Calculated properties

According to DFT (PBEsol), Re2S3Se (P3m1) (on the lattice of W2S3Se) has an electronic density of states near the Fermi level (within about 0.2 eV) of 0.782 states/eV per atom, a spin polarisation in the vicinity of the Fermi level of 11.20 % and a maximum site-projected spin moment of 0.216 μB. At the DFT (PBEsol) level, 4H-SiC (-3.6% biaxial (0001) strain at constant perpendicular cell length) shows a lowest optical phonon frequency at Γ (imaginary shown as negative) of 186.3 cm⁻¹, a one-third of the trace of the high-frequency dielectric tensor of 7.090, a long-wavelength refractive index n∞ averaged over polarisation directions of 2.663 and an optical birefringence (extraordinary minus ordinary) of 0.100. Measurements on SiC (4-layer polytype, P63mc) find a size of the birefringence of 0.0543 (doped, at 584 nm, interference fringes in a prism). Measurements on unstrained SiC (4-layer polytype, P63mc) find an electronic permittivity of 6.56 (in the basal plane, long-wavelength limit of Cauchy fit to measured indices). Measurements on unstrained SiC (4H, P63mc) find a refractive index of 2.6 (300 K, approximate, below the gap and above infrared absorption bands).